First-principles data

CsRbK2Cl4 [P2/m]; HSE06; formation energy: -2.07 eV per atom
B19 VPt [Pmma]; PET-OMAD-S (machine-learned potential); formation energy: -0.58 eV per atom
SnHg2GeSb4 [I-4]; LAK (remark: doubtful: it includes the strain energy of another functional's geometry); formation energy: 0.11 eV per atom
V2Ru3Ir3 [P-6m2]; PBEsol; formation energy: -0.33 eV per atom
GePb3SiC4Sn [P1]; LAK (remark: doubtful: it includes the strain energy of another functional's geometry); formation energy: 0.97 eV per atom
MgPb4Se5 [Immm]; PBEsol; formation energy: -0.65 eV per atom
AgPd4Sr [F-43m]; GAM; formation energy: -0.26 eV per atom
AlGaNa2O4 [I-4]; r²SCAN; formation energy: -2.42 eV per atom
YAsO3 [R3m]; PBEsol; formation energy: -2.48 eV per atom
MnCd4SeTe4 [R3m]; HSE06 (remark: not the ground state); formation energy: -0.65 eV per atom
SnGeO4 [I41md]; r²SCAN; formation energy: -1.79 eV per atom
Ti2LiIO6 [R3]; r²SCAN; formation energy: -2.18 eV per atom
GaSrSi [Pmmm]; rVV10 (remark: doubtful: it includes the strain energy of another functional's geometry); formation energy: -0.44 eV per atom
Ba2Mg2As2O [I4/mmm]; SOGGA; formation energy: -1.44 eV per atom
Pt7Ag [Fm-3m]; LDA (remark: doubtful: it includes the strain energy of another functional's geometry); formation energy: 0.01 eV per atom
K2HfCl4Br2 [I4/m]; optB88-vdW; formation energy: -2.17 eV per atom
RhAgTl2H6 [P-3m1]; r²SCAN; formation energy: 0.05 eV per atom
C49 titanium disilicide [Cmcm]; vdW-DF-cx; formation energy: -0.63 eV per atom [measured: TiSi2 (Fddd): formation enthalpy = -170 kJ/mol, or -0.59 eV per atom (give or take 0.029, by high-temperature calorimetry)]
MnCdS2 [Pmm2]; MACE-MPA-0 (machine-learned potential) (remark: not the ground state); formation energy: -0.60 eV per atom
PbIrZrLi [F-43m]; PBEsol; formation energy: -0.54 eV per atom
Sc2Se3 [R-3c]; PBEsol; formation energy: -1.68 eV per atom
V3WN4 [Pmm2]; mBEEF (remark: doubtful: it includes the strain energy of another functional's geometry); formation energy: -1.01 eV per atom
AgB [P-3m1]; LAK (remark: doubtful: it includes the strain energy of another functional's geometry); formation energy: 0.48 eV per atom
Pd3Ba2 [Immm]; MACE-MPA-0 (machine-learned potential); formation energy: -0.55 eV per atom